Compound	Symmetry	Method	Volume [Å3/atom]	experiment
monoclinic Mg8Ni2Rh	C2/m, no. 12	r²SCAN	17.1	-
Ti6NbAl3	P21/m	r²SCAN	16.7	-
tetragonal CaIrPdGe2	I-4m2, no. 119	r²SCAN	18.3	-
trigonal SrBr2·6H2O	P321, no. 150	r2SCAN+rVV10	11.1	volume = 11.54 Å³/atom (291 K, diffraction)
cubic KNa2Sb	Fm-3m, no. 225	r2SCAN+rVV10	28.2	-
triclinic Y12SnSi4S28	P1, no. 1	r²SCAN	21.4	-
cubic CrCo7	Fm-3m, no. 225	r²SCAN	11.1	-
orthorhombic SrV2O6	C222, no. 21	r²SCAN	14.4	SrV2O6 (Pnma): volume = 12.49 Å³/atom (diffraction)
orthorhombic RbCaInTe3	Cmcm, no. 63	r2SCAN+rVV10	36.9	-
orthorhombic Sc4GeSe2	Cmcm, no. 63	r²SCAN	21.2	-
orthorhombic RhSn	Pnma, no. 62	r²SCAN	18.8	RhSn (P213): volume = 16.90 Å³/atom (diffraction)
CaIn3Sn	Cmcm	r²SCAN	27.2	-
rhombohedral YOBr	R-3m, no. 166	r2SCAN+rVV10	20.8	-
triclinic Rb4Th2(P2Se6)3	P-1, no. 2	r2SCAN+rVV10	28.8	Rb4Th2(P2Se6)3 (P1): volume = 28.71 Å³/atom (223 K, diffraction)
buergerite tourmaline NaFe3Al6Si6O21(BO3)3F	-	r2SCAN+U	10.5	volume = 10.45 Å³/atom (diffraction)
triclinic C9H20ClO3PV	P-1, no. 2	r2SCAN+rVV10	8.8	-
monoclinic KTl3(SeO3)2	C2/m, no. 12	r²SCAN	19.8	-
rhombohedral Y2Ag15Zn2	R-3m, no. 166	r²SCAN	19.0	-
LaRu2Si2	I4/mmm	r²SCAN	17.9	-
Y2Pd4InSi3	P-4m2	r²SCAN	18.1	-
hexagonal SrRh6Sb3As	P-6m2, no. 187	r²SCAN	17.7	-
tetragonal La3YIn12	P4/mmm, no. 123	r²SCAN	26.5	-
tetragonal KBaBiO4	I4mm, no. 107	r²SCAN	17.2	-
rhombohedral Ca4Pu3TiN8	R-3m, no. 166	r²SCAN	14.2	-
orthorhombic Sr3SnAs4	Pnma, no. 62	r2SCAN+rVV10	28.8	-
monoclinic RbLiTlF5	C2/c, no. 15	r²SCAN	17.4	-
tetragonal Ta2Co2In	P4/mbm, no. 127	r²SCAN	15.3	-
rhombohedral FrTe2O6	R-3m, no. 166	r²SCAN	15.9	-
monoclinic Ta6Nb2Au	C2/m, no. 12	r²SCAN	17.9	-
triclinic CaAl2Si2O8	P-1, no. 2	r²SCAN	13.1	-
tetragonal Sr2CrF6	P42/mnm, no. 136	r2SCAN+U	16.9	-
orthorhombic RaAgAmTe3	Cmcm, no. 63	r2SCAN+rVV10	33.9	-